First-principles data

Compound	Space group	Case	Method	Result	experiment
Lu3PdNi2	P4/mmm	using the Sc3PdNi2 cell parameters	DFT-PBEsol	density of states within about 0.2 eV of the Fermi level 0.527 states/eV per atom	-
Ti2Ni6B	Fm-3m	-	DFT (r2SCAN)	density of states within about 0.2 eV of the Fermi level 1.347 states/eV per atom	-
Ba2CuO3	Immm	+3.6% equibiaxial strain in (001), other strain components zero	DFT (LDA)	density of states within about 0.2 eV of the Fermi level 0.115 states/eV per atom; energy relative to the unstrained cell 25.14 meV/atom; mean in-plane stress, positive in tension 6.663 GPa	-
Co5GaAs	P4/mmm	-	rVV10	density of states within about 0.2 eV of the Fermi level 1.237 states/eV per atom; spin polarisation near the Fermi level -71.03 %; largest spin moment on one atom 1.586 μB	-
HgInAs	C2/m	+1.2% uniaxial strain along [001]	DFT-PBEsol	density of states within about 0.2 eV of the Fermi level 0.335 states/eV per atom; uniaxial stress, positive in tension 0.721 GPa	-
TaTi2SiC4	P3m1	-4.5% biaxial strain in the (10-10) plane, other dimensions held	DFT-PBEsol	density of states within about 0.2 eV of the Fermi level 0.265 states/eV per atom; energy relative to the unstrained cell 74.45 meV/atom; mean in-plane stress, positive in tension -23.06 GPa	-
orthorhombic CrB	-	shear strain of +1.5% between the [001] and [100] directions	hybrid DFT (HSE06)	density of states within about 0.2 eV of the Fermi level 0.414 states/eV per atom; mean Fermi velocity 4.891 10⁵ m/s; energy relative to the unstrained cell 1.801 meV/atom; shear stress 4.778 GPa	-
NbPd2	Immm	at p = 3 GPa	HSE12s	density of states within about 0.2 eV of the Fermi level 0.479 states/eV per atom; mean Fermi velocity 6.757 10⁵ m/s	-
Au2CuPbTe4	I-42m	-	hybrid DFT (HSE06)	density of states within about 0.2 eV of the Fermi level 0.392 states/eV per atom; shear modulus (Hill average) 15.20 GPa; Young's modulus (Hill average) 41.46 GPa; elastic constant C11 62.80 GPa; elastic constant C12 43.81 GPa; elastic constant C13 45.25 GPa	-
HgZnSeTe	Pmn21	-1% uniaxial strain along [100]	DFT-PBEsol	density of states within about 0.2 eV of the Fermi level 0.021 states/eV per atom; energy relative to the unstrained cell 0.465 meV/atom; uniaxial stress, positive in tension -0.499 GPa	-
In2Se3	R-3m	on the lattice of In2S3	LDA (VWN)	density of states within about 0.2 eV of the Fermi level 0.163 states/eV per atom	-
NbCu2	I4/mmm	using the MoCu2 cell parameters	DFT-PBEsol	density of states within about 0.2 eV of the Fermi level 0.600 states/eV per atom; mean Fermi velocity 6.209 10⁵ m/s; shear modulus (Hill average) 72.74 GPa; Young's modulus (Hill average) 197.0 GPa; elastic constant C11 349.2 GPa; elastic constant C12 151.8 GPa	-
Fe2AlB2 MAB phase	-	shear strain of +3.6% between the [100] and [001] directions	DFT (r2SCAN)	density of states within about 0.2 eV of the Fermi level 0.142 states/eV per atom; spin polarisation near the Fermi level 64.20 %; largest spin moment on one atom 1.602 μB	Fe2AlB2 (Cmmm): ordered moment = 1.3 μB (for Fe, at 8 K, by neutron diffraction, on a powder)
TiCo2RuSi5	P3m1	-	MS-PBEl	density of states within about 0.2 eV of the Fermi level 0.422 states/eV per atom	-
RhNi6Au	P4/mmm	-	DFT (r2SCAN)	density of states within about 0.2 eV of the Fermi level 1.093 states/eV per atom; spin polarisation near the Fermi level -72.36 %; largest spin moment on one atom 0.931 μB	-
Hf2SnO	Fdd2	-	DFT (r2SCAN)	density of states within about 0.2 eV of the Fermi level 0.236 states/eV per atom	-
Co3Ag3Cu	Cm	-	optB88-vdW	density of states within about 0.2 eV of the Fermi level 1.050 states/eV per atom; spin polarisation near the Fermi level -70.71 %; largest spin moment on one atom 1.734 μB	-
L12 Fe3Ga	Pm-3m	uniaxially strained by +2% along [110], zero transverse strain	DFT-PBEsol	density of states within about 0.2 eV of the Fermi level 0.472 states/eV per atom; mean Fermi velocity 2.797 10⁵ m/s; spin polarisation near the Fermi level -35.36 %; largest spin moment on one atom 2.397 μB; energy relative to the unstrained cell 4.060 meV/atom; uniaxial stress, positive in tension 6.157 GPa	unstrained Fe3Ga (Fm-3m): ordered moment = 1.5 μB (for Fe, 298 K, site A)
Ti3Cu	Pm-3m	+1% equibiaxial strain in (110), other strain components zero	rSCAN	density of states within about 0.2 eV of the Fermi level 1.582 states/eV per atom; mean Fermi velocity 1.645 10⁵ m/s	-
CN	P-6m2	-	vdW-DF-cx	density of states within about 0.2 eV of the Fermi level 0.170 states/eV per atom; mean Fermi velocity 12.15 10⁵ m/s	-
Hf3Ti3CoSeS	P-6	-	hybrid DFT (HSE06)	density of states within about 0.2 eV of the Fermi level 0.386 states/eV per atom	-
Ti6NiAl	Pm-3	-	MS-PBEl	density of states within about 0.2 eV of the Fermi level 1.267 states/eV per atom	-
MgZrPd	P-62m	-	MS0	density of states within about 0.2 eV of the Fermi level 0.832 states/eV per atom	-
V6CSb	R-3	-	r2SCAN+SOC	density of states within about 0.2 eV of the Fermi level 0.890 states/eV per atom	-
MnAl	Pm-3m	-	DFT (r2SCAN)	density of states within about 0.2 eV of the Fermi level 0.508 states/eV per atom; mean Fermi velocity 5.506 10⁵ m/s; spin polarisation near the Fermi level -43.16 %; largest spin moment on one atom 3.368 μB	MnAl (τ, P4/mmm): ordered moment = 1.94 μB (for Mn)
CrPt7	I4/mmm	-3% uniaxial strain along [001]	DFT (r2SCAN)	density of states within about 0.2 eV of the Fermi level 1.264 states/eV per atom; spin polarisation near the Fermi level 36.33 %; largest spin moment on one atom 3.101 μB; uniaxial stress, positive in tension -5.292 GPa	-
Ni3CuAl2	P3m1	biaxial ε_∥ = -2.4%, (11-20) plane	DFT (r2SCAN)	density of states within about 0.2 eV of the Fermi level 0.621 states/eV per atom; mean in-plane stress, positive in tension -7.473 GPa	-
Y3CuSe6	P-1	-	optB88-vdW	density of states within about 0.2 eV of the Fermi level 0.238 states/eV per atom	-
Sr2MgHgAs4	I-4m2	-	DFT-PBEsol	density of states within about 0.2 eV of the Fermi level 0.166 states/eV per atom	-
V3S4Se2	P3m1	-	DFT (LDA)	density of states within about 0.2 eV of the Fermi level 0.554 states/eV per atom; spin polarisation near the Fermi level -30.55 %; largest spin moment on one atom 0.973 μB	-
Ti6Si2BC	C2/m	-	DFT (r2SCAN)	density of states within about 0.2 eV of the Fermi level 0.615 states/eV per atom	-
ScPt2Zn	P4/mmm	-	sX-LDA	density of states within about 0.2 eV of the Fermi level 0.222 states/eV per atom	-